We ran r²SCAN on Zr18O11 (space group Cmc2_1, no. 36) (no spin) and found that its calculated density is 6.82 g/cm^3, its cohesive energy is 6.82 eV atom⁻¹ and its DOS at the Fermi level is 0.339 per eV per atom.

When ScHfPt2GeAs (space group P21/m) is calculated with r2SCAN+D4, the calculated density is 12.54 g/cm^3 and the DOS at the Fermi level is 0.056 per eV per atom.

We ran r²SCAN on Li12Hf5Ni2Cu25 (space group Amm2, no. 38) and found that its net magnetic moment μ is 0.0 μB/atom.

We ran HSE06 on Al2VO4 (space group C2, no. 5) (remark: the magnetic order is undecided) and found that its net magnetic moment μ is 0.0 μB/atom.

We ran r2SCAN+U on Pb3Fe4O9 (11-20) (space group R-3, no. 148) and found that its surface energy is 0.7 J m-2.

When Cu3SnO4 (space group Pnnm, no. 58) is calculated with r2SCAN+rVV10, the calculated density is 6.28 g/cm^3, the signed distance to the hull of all other phases (positive above) is 66 meV per atom and the cohesive energy is 4.48 eV atom⁻¹.

We ran r²SCAN on the (001) surface of NaAlTe2 (space group C2/m) and found that its surface energy is 0.1 J m-2.

When K2CuCo2(SH)S3 (space group Aem2, no. 39) is calculated with HSE06, the calculated direct band gap is 2.52 eV.

When the (0001) surface of C14 HfFe2 (space group P63/mmc) is calculated with r²SCAN, the surface energy is 2.6 J m-2.

When Fe7Sb10O18Br8 (space group P-1, no. 2) is calculated with r2SCAN+U+rVV10, the bulk elastic modulus is 32 GPa.

We ran r²SCAN on CuGaMoO5 (space group P-1, no. 2) and found that its calculated density is 5.70 g/cm^3, its signed distance to the hull of all other phases (positive above) is 42 meV per atom and its cohesive energy is 5.07 eV atom⁻¹.

When CaFeVO5 (space group C2/c) is calculated with r2SCAN+U, the enthalpy of formation is -2.5 eV atom⁻¹.

We ran r²SCAN on Pt4Si (space group Cmmm, no. 65) and found that its enthalpy of formation is -0.5 eV atom⁻¹.

When SbO2 (Pna21) is measured, the band gap is 3.26 eV (powder, UV-vis absorption at room temperature). When cervantite (antimony(III,V) oxide) is calculated with G0W0 with spin-orbit coupling, the calculated E_g is 3.9 eV.

We ran r²SCAN on Zn3BN3 (space group P-6) and found that its net magnetic moment μ is 0.0 μB/atom.

We ran r2SCAN+U on Li4Cu3NiO7F (space group R3m) and found that its largest site-resolved magnetic moment is 0.76 μ_B, its saturation magnetization is 0.00 T and its energy change from FM to the most stable non-FM ordering is -13 meV per magnetic atom.

We ran HSE06 on CuCdO2 (space group P2/c, no. 13) and found that its calculated direct band gap is 1.35 eV, its calculated density is 7.37 g/cm^3 and its signed distance to the hull of all other phases (positive above) is 26 meV per atom.

When Ba2Ge (space group Fm-3m, no. 225) is calculated with r²SCAN, the net magnetic moment μ is 0.0 μB/atom.

We ran r2SCAN+rVV10 on Al2SnO5 (space group Pnnm, no. 58) and found that its net magnetic moment μ is 0.0 μB/atom.

We ran r²SCAN on K4Pt5I6Cl12 (101) (space group P-1, no. 2) and found that its surface energy is 0.1 J m-2.

When CrO2 (tetragonal, P42/mnm) is measured, the density is 4.89 g/cm³ (298 K). We ran r2SCAN+U on CrO2 (chromium(IV) oxide) (space group Pbcn, no. 60) and found that its calculated density is 4.96 g/cm^3, its signed distance to the hull of all other phases (positive above) is 35 meV per atom and its DOS at the Fermi level is 0.21 per eV per atom.

Experiment gives GeO2 (rutile, P42/mnm) a band gap of 4.68 eV (10 K, optical absorption). We ran G0W0@r2SCAN on GeO2 (germanium oxide) (space group Pnma, no. 62) and found that its min. E_g^dir (G0W0, r2SCAN start) is 4.95 eV and its minimum direct gap minus fundamental gap from G0W0 on top of r2SCAN is 0.00 eV.

We ran HSE06 on Bi4IrO9 (space group P1, no. 1) and found that its calculated E_g is 1.0 eV.

In experiments on Sr2CrOsO6 (R-3), the ordered moment is 2.03 μB (for Cr, 2 K, neutron powder diffraction) and the saturation moment per atom is 0.022 μB (polycrystal, 4.5 K, vibrating-sample magnetometry up to 35 T). We ran r2SCAN+U on Sr2CrOsO6 (space group P21/m) and found that its largest site-resolved magnetic moment is 2.29 μ_B, its saturation magnetization is 0.00 T and its energy change from FM to the most stable non-FM ordering is -224 meV per magnetic atom.